Computed values

We ran PBE+D3(BJ) on ordered MoS0.25Se1.25Te0.5 [P3m1] (P3m1 configuration, 4% heteroatomic pairs) and found that its average volume per atom is 20.4 A^3/atom.
When O2Ti [P6222] (pressure: 6 GPa) is calculated with SevenNet-0+D3(BJ) (machine-learned potential), the average volume per atom is 18.2 A^3/atom. In experiments on O2Ti (P42/mnm) at ambient pressure, the volume is 10.39 Å³/atom (300 K, diffraction).